Calculated properties

Within BLYP, the (101) surface of Y5Ag (space group P4/mmm) (13.6 Å film) is found to have a density of states within about 0.2 eV of the Fermi energy of 1.541 states/eV per atom.

Cd5ZnS4TeSe (space group Pm) was studied in HSE06, where its ΔE$_{mix}$ vs. Pmm2 Cd$_{5}$ZnS$_{4}$Se$_{2}$ and Pmm2 Cd$_{5}$ZnS$_{4}$Te$_{2}$ equals 0.843 meV/atom.

Within PBEsol, CoRuScZr (space group F$\bar{4}$3m, no. 216) is found to have a K$_{0}$ of 165 GPa.

Ag$_{5}$Cu$_{4}$ (space group Fmmm, no. 69) was studied in MEAM (force field), where its minimum optical phonon frequency ω$_{min}$ at the Γ point (imaginary modes negative) equals 45.04 1/cm.

Within r²SCAN, Ge substituting for Al (8-fold site) in Y3Ru2Al9 (space group Immm) (1 in 18) is found to have a lattice constant a of 4.303 angstrom, a cell length b of 9.541 angstrom, a unit-cell parameter c of 12.39 angstrom, an average of the 8 shortest interatomic distances from the doping site of 2.648 angstrom and a ΔV$_{atom}$/V$_{atom}$ of -0.386 %.

Within HSE06, CsLiO$_{4}$Se (space group F$\bar{4}$3m, no. 216) is found to have a lattice constant a of 8.164 angstrom, a volumetric mass density of 3.453 g/cm^3, a ⟨d$_{NN}$⟩ of 1.924 angstrom and a min. internuclear distance of 1.630 angstrom.

The (11$\bar{2}$0) face of AlCu$_{4}$Ni$_{2}$ (space group R3m, no. 160) (6.4 Å thick) was studied in PBEsol, where its DOS spin polarization near E$_{F}$ equals -29.51 %.

An ultrathin sheet of Te$_{6}$TiZr$_{2}$ was studied in PBEsol (remark: doubtful), where its density of states within about 0.4 eV of the Fermi energy equals 0.389 states/eV per atom.

Within rev-vdW-DF2, BaCuSi (space group P4/nmm, no. 129) is found to have a density of states within about 0.2 eV of the Fermi energy of 0.534 states/eV per atom.

Within r²SCAN, a neutral V$_{S}$ center (site 2 of 2) in PS$_{4}$Sc$_{5}$ (space group Immm, no. 71) (30-site supercell, all Δμ = 0 relative to the elemental phases) is found to have an energy of formation of 4.35 eV.

Within HSE06, Ni$_{5}$Rh$_{6}$ (space group P$\bar{1}$, no. 2) (remark: doubtful) is found to have a net magnetization of 0.89 μ_B/atom.

Within HSE06, Al$_{3}$Ga$_{4}$InN$_{8}$ (space group Pm, no. 6) is found to have a calculated maximum gap around the Fermi energy of 3.217 eV and a calculated HOMO-LUMO energy gap ΔE$_{HL}$ of 3.217 eV.

The (110) surface of CuBi3O6 (space group P2/m) (6.3 Å film) was studied in r2SCAN+D4, where its ionization potential equals 5.31 eV.

As substituting for O (next to 4 Sc) in ScO2 (space group C2/m) (1 in 16) was studied in PBEsol, where its total spin magnetic moment of the cell equals 1 Bohr magnetons and its largest single-site spin moment (m$_{max}$) equals 0.165 Bohr magnetons.

Within rVV10, AlInTe$_{3}$ (space group Cmc2$_{1}$, no. 36) (remark: doubtful: the gap is so narrow that the bands may be inverted) is found to have a m$_{e}$* of 0.09 mₑ.

Within PBEsol, the (001) surface of Ta3WMo8 (space group Immm) (4.8 Å film) is found to have a density of states within about 0.2 eV of the Fermi energy of 1.844 states/eV per atom.

The (10$\bar{1}$0) face of CrIr$_{5}$ (space group P$\bar{6}$2m, no. 189) (4.1 Å thick) was studied in HSE06, where its calculated energy band gap equals 0.00 eV.

Within MVS, a neutral Nb$_{i}$ center in NbO$_{4}$Y (space group P2/c, no. 13) (24 atoms per supercell) is found to have a total spin magnetic moment of the cell of 1 Bohr magnetons and a largest single-site spin moment (m$_{max}$) of 0.394 Bohr magnetons.

Fe5MnCoNi5 (space group Cm) was studied in PET-OMat-S (machine-learned potential), where its K$_{0}$ equals 120 GPa.

Within HSE06, the (110) face of AuCa$_{2}$Pt (space group P4/mmm, no. 123) (7.4 Å thick) (remark: doubtful) is found to have a density of states within about 0.2 eV of the Fermi energy of 0.257 states/eV per atom.

Within BLYP, the (10-10) surface of Mg3RhCu2In3 (space group P-62m) (13.1 Å film) is found to have a workfunction of 3.43 eV.

BaO$_{12}$Sc$_{2}$Se$_{4}$ (space group P$\bar{1}$, no. 2) was studied in r²SCAN, where its lattice constant a equals 5.375 angstrom, its cell length b equals 7.078 angstrom and its unit-cell parameter c equals 7.976 angstrom.

The (110) surface of Ni2CuSb (space group Fm-3m) (10.4 Å film) was studied in HSE12s+SOC, where its workfunction equals 4.71 eV.

Within rev-vdW-DF2, the (11$\bar{2}$0) face of IrNiSi$_{4}$ (space group R$\bar{3}$m, no. 166) (7.8 Å thick) (remark: doubtful: it includes the strain energy of another functional's geometry) is found to have an E$_{surf}$ of 1.46 J m⁻².

Measurements on LiGaSi (F-43m) find a volume of 18.83 Å³/atom (diffraction). LiGaSi (space group F-43m) was studied in PBEsol, where its mean atomic volume equals 16.8 Å³/atom.

An In$_{Hg}$ center in HgK$_{2}$SiTe$_{4}$ (space group I$\bar{4}$2m, no. 121) (substitution level 1/4) was studied in HSE06 (remark: doubtful: it includes the strain energy of another functional's geometry), where its substitution energy E$_{sub}$ equals 0.15 eV.

The (100) face of orthorhombic IrV (8.6 Å thick) was studied in HSE12s, where its workfunction equals 4.69 eV.

Cu$_{3}$Ga$_{2}$Y (space group Cmmm, no. 65) was studied in OFR2, where its density of states within about 0.4 eV of the Fermi energy equals 0.370 states/eV per atom.

Within PBEsol+DMFT, cubic GaSe$_{8}$V$_{4}$ is found to have a largest long-lived d-shell local moment in the paramagnetic state of 1.039 Bohr magnetons, a largest instantaneous d-shell magnetic moment of 2.070 Bohr magnetons and a mass enhancement factor of 2.460.

Within r2SCAN+rVV10, the (010) face of CaPb$_{2}$Te$_{3}$ (space group Immm, no. 71) (6.4 Å thick) is found to have an E$_{surf}$ of 0.32 J m⁻².

Al$_{3}$B$_{5}$N$_{5}$P$_{3}$ (space group Cm, no. 8) was studied in r2SCAN+D3(BJ), where its ΔH$_{f}$ equals -0.67 eV/atom.

Within rVV10, an ultrathin sheet of FeTaTe$_{2}$ (space group P3m1, no. 156) (layer number N = 1) is found to have a net magnetization of 0.25 μ_B/atom.